At the HSE06 hybrid DFT level, rhombohedral VTa₃C₃Si (#160) shows a computed energy band gap of 0.00 eV.

At the DFT (PBEsol) level, trigonal MgInFeCl₆ (#149) shows a magnetization M of 0.43 μB per atom.

According to r2SCAN+D3(BJ), monoclinic POF (#4) has an average volume per atom of 15.5 Å3/atom.

At the r2SCAN+rVV10 level, cubic LiZrPdGa (#215) shows a computed energy band gap of 0.00 eV.

According to DFT (PBEsol), triclinic Sc₂IrNi₂Pt (#1) has an average volume per atom of 14.9 Å3/atom.

At the DFT (PBEsol) level, scheelite-type KTcO4 (I41/a) (+0.8% biaxial strain in the (001) plane) shows a lattice parameter a of 5.699 Å, a cell length c of 12.51 Å, a ρ of 3.287 g/cm3, a mean distance to the closest neighbouring atom of 1.890 Å, a d_min(O–first shell) of 1.713 Å and a d_max from O to its first coordination shell of 1.713 Å. When unstrained KTcO4 (I41/a) is measured, a = 5.647, c = 12.91 Å.

According to HSE06 hybrid DFT, monoclinic RbKMoCl₄Br₂ (#5) (+2.4% axial strain in the [001] direction) has a magnetization M of 0.22 μB per atom.

According to HSEsol, triclinic C₂₂H₂₄S₂ (#2) has an electron band mass of 4.01 m₀.